Calculated properties

Cu2ScLaCa2Se6 [P-1, no. 2], 2/2 superlattice; r2SCANh; theoretical band gap 1.42 eV
MoP2 [Cmc21]; vdW-DF-C09; theoretical band gap 0.00 eV [lab value: band gap 0 eV (orthorhombic Cmc21, metallic, no gap)]
Cu3Pd [I4/mmm, no. 139]; HSE03+SOC; density of states within about 0.4 eV of the Fermi level 0.242 states/eV per atom
Sc3Sb2Te [P-3m1, no. 164]; LDA; density of states within about 0.4 eV of the Fermi level 0.446 states/eV per atom
PdRu [P-6m2], 3 + 3 superlattice; HSE06; theoretical band gap 0.00 eV
ordered Li0.5Na0.5Ta0.5Nb0.5Se3 [Amm2, no. 38], 2/2 superlattice; PET-OMat-S (machine-learned potential); formation energy -0.70 eV/atom
NiAs-type magnesium telluride [P63/mmc, no. 194]; HSE06; theoretical band gap 1.50 eV [lab value: MgTe (phase not stated): band gap 3.6 eV]
GeZrO3 [R3m]; GGA-PBEsol (remark: doubtful); hole mass (harmonic mean over directions) 1.419 m_e
Cu3TiHf [P4mm, no. 99], 1/1 superlattice; GGA-PBEsol; density of states within about 0.4 eV of the Fermi level 0.515 states/eV per atom; spin polarisation near the Fermi level 1.98 %; largest spin moment on one atom 0.205 μB
Hf3Nb3Sn2 [R32], 1 + 1 superlattice; r²SCAN; density 10.87 g/cm³; mean distance to the nearest neighbour 2.791 Å; lattice constant a 7.667 Å; lattice constant c 9.465 Å; mean distance from Hf to its 14 nearest neighbours 3.166 Å; mean distance from Nb to its 14 nearest neighbours 3.152 Å
GaNiPt2 [I4/mmm, no. 139]; GGA-PBEsol; magnetic moment 0.10 μB/atom
NiAs-type scandium monotelluride [P63/mmc, no. 194]; HSE06; density of states within about 0.4 eV of the Fermi level 0.519 states/eV per atom
Mn2TiB [Cmcm, no. 63]; MACE-MPA-0 (machine-learned potential); formation energy -0.54 eV/atom
D019 Ir3Mo; PET-OMat-S (machine-learned potential); volume 14.6 Å³/atom [lab value: volume 14.29 Å³/atom (diffraction)]
ordered Ba0.5Ca0.5Si2 [P6/mmm, no. 191], 1/1 superlattice; r²SCAN; volume 22.6 Å³/atom
delafossite copper indium oxide [R-3m, no. 166]; r²SCAN; electron effective mass 0.51 m_e
VTiN2 [P-3m1, no. 164], 3/3 superlattice; PET-OMat-S (machine-learned potential); volume 9.2 Å³/atom
Ta2VMn [P4/mmm]; SevenNet-0 (machine-learned potential); shear modulus (Hill average) 45.71 GPa; Young's modulus (Hill average) 128.2 GPa; elastic constant C11 312.3 GPa; elastic constant C12 168.1 GPa; elastic constant C13 170.8 GPa; elastic constant C33 316.7 GPa
CaBiSbO4 [Cm], 1 + 1 superlattice; WC; median energy of the optical transitions 6.100 eV
TaNbCo8Cu2 [P-4m2], 2 + 2 superlattice; r²SCAN; magnetic moment 0.91 μB/atom
CaNaCl3 [R3c, no. 161]; GGA-PBEsol; electron effective mass 0.41 m_e
InBAl4P2Sb4 [Pmm2, no. 25], 2/2 superlattice; PET-OMat-S (machine-learned potential); formation energy -0.03 eV/atom
NiPtCo4 [P6/mmm, no. 191]; EAM (force field); volume 11.5 Å³/atom
Sn2AuPdCu2 [P4/nmm, no. 129], 2/2 superlattice; HSE06; theoretical band gap 0.00 eV